DFT results

At the PET-OMAD-S+D3(BJ) (machine-learned potential) level, C2ZnN2S2 (C2/m) (at 0.5 GPa) shows a cell volume per atom of 14.9 Å3/atom.
At the TPSS level, CoMnNiPt (Pmmm) shows a cell volume per atom of 12.3 Å3/atom.
According to r2SCAN, Cd7Se6Te (R3m) has a hole effective mass (harmonic mean over directions) of 0.303 m₀.
At the PBEsol level, Bi2O6SrTi (R3) shows an E_form of -2.18 eV/atom.
At the HSE06 level, MgCd2Zn4Te7 (R3m) (at 4 GPa) shows a cell length a of 4.333 Å, a c of 75.00 Å, a volumetric mass density of 5.735 g cm⁻³, a mean NN distance of 2.630 Å, a smallest first-neighbour distance of tellurium of 2.595 Å and a distance from tellurium to the furthest atom in its first coordination sphere of 2.754 Å.
At the PBEsol level, Fe6InSb (P4/mmm) (+3.6% biaxial strain in the (001) plane) shows a net spin moment of 1.69 μB/atom.
At the r2SCAN level, Co3Mg2Ti2 (R3m) (on the lattice of Ti2Co3Al2) shows a mean NN distance of 2.504 Å and an average Mg-site bond length (12 nearest neighbors) of 2.725 Å.
Measurements on C14H10N2 (P21/c) at ambient pressure find a volume of 9.51 Å³/atom (296 K, diffraction). According to r²SCAN+D3(BJ), C14H10N2 (P21/c) (at 0.5 GPa) has a cell volume per atom of 8.7 Å3/atom.